DFT results

A Cr substitutional on Ti in monoclinic TiS3 (titanium sulfide) in P2_1/m (substitution level 1/8) was studied in DFT-HSE06, where its calculated widest gap near the Fermi level equals 1.154 eV, its calculated gap between filled and empty levels equals 1.154 eV, its net spin moment of the cell equals 2 μB and its largest spin moment on one atom equals 2.714 μB. When undoped TiS3 (P21/m) is measured, the band gap is 0.9 eV (77 K, photocurrent spectroscopy). Within DFT-r2SCAN, orthorhombic ordered Sc2Te0.5Se0.5 in Cmcm is found to have a density of states within about 0.4 eV of the Fermi level of 0.795 states/eV per atom and an energy of mixing from Sc2Te and Sc2Se in the I4/mmm structure of 25.61 meV/atom. Within DFT-r2SCAN, neutral antisite Ga on the Zn sublattice in rhombohedral intermetallic Zn2Ga3Al6 in R-3m (supercell of 44 atoms) is found to have a largest shift of a host atom of 0.035 Å. Within PET-OMat-S (machine-learned potential), tetragonal SnZn2HgS4 (tin zinc mercury sulfide) in P-42m is found to have a highest zone-centre vibration of the computed cell of 279.0 cm⁻¹.